Simulation summary

Zr3ScB2C4 (space group Amm2); PET-OMAD-S (machine-learned potential); volume: 12 A^3/atom
Hg3AsSe3SI (space group P63mc); r²SCAN+D3(BJ); volume: 28 A^3/atom
calcite-type VBO3 (space group R-3c); GGA-PBE; volume: 9 A^3/atom [measured: volume 8.64 Å³/atom (diffraction)]
NbS2Cl2 (space group C2/m); PBE+D3(BJ); volume: 21 A^3/atom [measured: volume 21.90 Å³/atom (diffraction)]
ordered Ge0.5Si0.5C (space group R3m); GGA-PBE; volume: 12 A^3/atom
CeS (space group Fm-3m); MACE-MPA-0 (machine-learned potential); volume: 23 A^3/atom [measured: volume 24.11 Å³/atom (diffraction)]
Janus SnSSe (space group P3m1); PBE+D3(BJ); volume: 24 A^3/atom
tialite (Al2TiO5); r²SCAN; volume: 10 A^3/atom
CdCl2 (space group R-3m); PET-OMAD-S+D3(BJ) (machine-learned potential); volume: 23 A^3/atom [measured: volume 24.94 Å³/atom (diffraction)]
Na2InPb (space group P63/mmc); PET-OMAD-S (machine-learned potential); volume: 30 A^3/atom
AlB3P4 (space group P-43m); GGA-PBE; volume: 14 A^3/atom
Li3NbS4 (space group P-43m); PBE+D2; volume: 27 A^3/atom